Within r2SCAN, MgBaSbH (P4/nmm) is found to have an energy of formation of -0.88 eV per atom.

Ni$_{2}$ZrGe (P6$_{3}$/mmc) was studied in SevenNet-l3i5 (machine-learned potential), where its energy of formation equals -0.63 eV per atom.

Within HSE06, ZnCd$_{2}$Mg$_{3}$Te$_{6}$ (P3m1) is found to have an energy of formation of -0.81 eV per atom.

AsTe$_{2}$ (R$\bar{3}$m) was studied in r2SCAN+D3(BJ), where its energy of formation equals 0.11 eV per atom.

Within r2SCAN, Li$_{3}$Cu$_{2}$Au$_{4}$ (C2/m) (remark: doubtful: it includes the strain energy of another functional's geometry) is found to have an energy of formation of -0.32 eV per atom.

Within r2SCAN+D3(BJ), Ti$_{5}$Cu$_{6}$W (Cmmm) is found to have an energy of formation of 0.02 eV per atom.

Al$_{7}$InN$_{2}$P$_{6}$ (Pmm2) was studied in r2SCAN, where its energy of formation equals -0.64 eV per atom.

InV$_{2}$N (R3m) was studied in PBEsol, where its energy of formation equals -0.73 eV per atom.

Tl2SnF6 (Fm-3m) was studied in WC (remark: doubtful: it includes the strain energy of another functional's geometry), where its energy of formation equals -2.18 eV per atom.

Within r2SCAN, Ir$_{2}$LaGeSi (I4mm) is found to have an energy of formation of -1.00 eV per atom.

CdZnFr$_{2}$As$_{2}$ (P$\bar{6}$m2) was studied in PBEsol+SOC (remark: doubtful: it includes the strain energy of another functional's geometry), where its energy of formation equals -0.32 eV per atom.

Within PBEsol, VHfSi$_{4}$C$_{6}$ (Cm) is found to have an energy of formation of 0.00 eV per atom.

NiCo$_{5}$Ir$_{4}$ (P$\bar{6}$m2) was studied in r2SCAN (remark: doubtful: it includes the strain energy of another functional's geometry), where its energy of formation equals 0.08 eV per atom.

Within PBEsol, ordered CdSe$_{0.125}$Te$_{0.875}$ (Pmm2) is found to have an energy of formation of -0.40 eV per atom.

Within rVV10, C11H15CuCl2N2O2 (P1) (remark: doubtful: the cell isn't fully relaxed) is found to have an energy of formation of -0.28 eV per atom.

Within LDA, CuAsO$_{4}$ (C2/m) (remark: doubtful: it includes the strain energy of another functional's geometry) is found to have an energy of formation of -1.05 eV per atom.

FeCu$_{3}$Se$_{2}$S$_{2}$ (Cmm2) was studied in HSE06, where its energy of formation equals -0.30 eV per atom.

NbAl$_{2}$LiO$_{6}$ (R3) was studied in r2SCAN, where its energy of formation equals -3.03 eV per atom.

Within r2SCAN, Cr5Al2CN2 (R-3m) (remark: not the ground state) is found to have an energy of formation of -0.35 eV per atom.

Within HSE06, ordered ZrSe$_{1.2}$Te$_{0.8}$ (P$\bar{3}$m1) (remark: doubtful: it includes the strain energy of another functional's geometry) is found to have an energy of formation of -1.35 eV per atom.

CdCl$_{3}$ (C2) was studied in r2SCAN (remark: doubtful: it relaxed to a cell whose proportions differ from the given one's by over 8%), where its energy of formation equals -0.93 eV per atom.

Experiment gives FeLaO3 (Pnma) a formation enthalpy of -1374 kJ/mol, or -2.848 eV/atom (298 K). FeLaO$_{3}$ (Imma) was studied in r2SCAN, where its energy of formation equals -2.72 eV per atom.

Within vdW-DF-C09, AlCo$_{3}$W$_{2}$ (P4/mmm) (remark: doubtful: it includes the strain energy of another functional's geometry) is found to have an energy of formation of -0.21 eV per atom.

KBe4As2P (C2/m) was studied in PBEsol (remark: doubtful: it relaxed to a cell whose proportions differ from the given one's by over 8%), where its energy of formation equals -0.25 eV per atom.

Within GAM, AlNi$_{4}$Hf$_{2}$Mg (P$\bar{3}$1m) (remark: doubtful: it includes the strain energy of another functional's geometry) is found to have an energy of formation of -0.26 eV per atom.

PbV (P2$_{1}$3) was studied in PBEsol (remark: doubtful: two programs disagree under PBEsol), where its energy of formation equals 0.49 eV per atom.

Within HSE06, Co$_{2}$La$_{2}$Si (R$\bar{3}$m) is found to have an energy of formation of -0.19 eV per atom.

Within r2SCAN, NbTeSe (P$\bar{3}$m1) (remark: doubtful: it includes the strain energy of another functional's geometry) is found to have an energy of formation of -0.71 eV per atom.

Sn$_{2}$TaZrSe$_{8}$ (P2/m) was studied in PET-OMat-S (machine-learned potential) (remark: doubtful: it includes the strain energy of another functional's geometry), where its energy of formation equals -0.66 eV per atom.

Within HSE06, ZrC$_{12}$ (Fm$\bar{3}$m) is found to have an energy of formation of 2.37 eV per atom.

Within r2SCAN, NiPd$_{2}$Mn$_{2}$Co$_{3}$ (P$\bar{4}$m2) is found to have an energy of formation of -0.08 eV per atom.

AlTiN$_{2}$ (Cm) was studied in HSE06 (remark: doubtful: it includes the strain energy of another functional's geometry), where its energy of formation equals -1.46 eV per atom.